DFT (PBEsol) run on ordered Hf0.75Zr0.25O2 (space group Amm2), constrained to the Hf3TiO8 lattice finished: mean distance to the nearest neighbour = 2.050 Å, mean distance from the Zr site to its 4 nearest neighbours = 2.062 Å
SevenNet-l3i5 (machine-learned potential) run on MoZrN2 (space group P-3m1) finished: elastic constant C44 = 110.3 GPa, Poisson's ratio (Hill average) = 0.380, longitudinal speed of sound in a polycrystal = 7.586 km/s, transverse speed of sound in a polycrystal = 3.343 km/s, elastic Debye temperature = 499.0 K
r2SCAN+D4 run on ordered GaSe0.5S0.5 (space group P-6m2) finished: volume = 23.1 Å³ per atom
MACE-MPA-0 (machine-learned potential) run on Al3Mg (space group Cmmm), biaxially strained by +1.5% in the (001) plane finished: volume = 18.1 Å³ per atom
r2SCAN meta-GGA run on ZnK6S4 (space group P63mc), -0.75% axial strain in the [11-20] direction finished: electron effective mass = 0.41 electron masses
DFT (PBE) run on AlIn3Y2N6 (space group Amm2) (remark: doubtful: it includes the strain energy of another functional's geometry) finished: formation energy = -0.49 eV per atom
WC run on YFeAsS (space group P4/nmm), antiferromagnetic order between adjacent (110) planes finished: density of states within about 0.4 eV of the Fermi level = 0.513 states/eV per atom, largest spin moment on one atom = 2.288 μB
MACE-MPA-0 (machine-learned potential) run on Ni (space group Fm-3m) finished: volume = 10.9 Å³ per atom; vs observed: volume = 10.94 Å³/atom (293 K, diffraction)